Simulation summary

ZnAl2SnN4 (Pm)
functional: r²SCAN
volume: 11.9 Å³/atom

manganese iron silicide (MnFe14Si) (Cmmm), +2.25% strain along the [100] axis, no transverse cell relaxation
functional: PET-OMat-S (machine-learned potential)
energy relative to the unstrained cell: 3.665 meV/atom
uniaxial stress, positive in tension: 4.486 GPa

platinum nickel antimonide (Pt5NiSb) (P4/mmm)
functional: SOGGA11
volume: 16.5 Å³/atom

ordered In0.5Sc0.5N (P3m1)
functional: N12
remark: doubtful
hole mass (harmonic mean over directions): 0.273 m_e

rubidium tin oxide (Rb2Sn2O3) (R-3m), +3.6% [1-100]/[0001] shear strain
functional: GGA-PBEsol
energy relative to the unstrained cell: 1.162 meV/atom
shear stress: 0.457 GPa

Sr4CaZn intermetallic (P4/mmm)
functional: PET-OMAD-S (machine-learned potential)
elastic constant C44: 12.59 GPa
Poisson's ratio (Hill average): 0.227
longitudinal speed of sound in a polycrystal: 3.129 km/s
transverse speed of sound in a polycrystal: 1.861 km/s
elastic Debye temperature: 177.1 K

Ba4Zn6AlTlSn8 (I-42m)
functional: HSE
remark: doubtful
density of states within about 0.4 eV of the Fermi level: 0.211 states/eV per atom

potassium gallium tin sulfide (KGaSnS4) (I-4)
functional: GGA-PBEsol
remark: without LO-TO splitting
top optical phonon: 367 cm-1

C3H9ClSi (P21/m), at 8 GPa
functional: r²SCAN+D3(BJ)
mean electron mass: 1.18 m_e

In6S7 (P21/m), +0.8% uniaxial strain along [010]
functional: HSE
calculated band gap: 0.82 eV
expt.: unstrained In6S7 (P21/m): band gap = 0.64 eV (single crystal, electrical conductivity and Hall coefficient against temperature)

HfV (Pm-3m), spins parallel
functional: r²SCAN
net moment: 1.45 μB/atom

rubidium potassium copper phosphide (RbK2Cu3P2) (R-3m), +2.25% [11-20] uniaxial strain
functional: r²SCAN+rVV10
volume: 23.3 Å³/atom

ordered Hf0.5Zr0.5S3 (Pm)
functional: B3PW91
calculated band gap: 2.34 eV

CeAu2Ga2 intermetallic (I4/mmm)
functional: PBEsol+SOC
net moment: 0.15 μB/atom

beryllium selenide (BeSe2) (Pnnm)
functional: LDA
volume: 16.8 Å³/atom

C14N2H6SeS (P1), at 4.5 GPa
functional: ωB97X
calculated band gap: 6.47 eV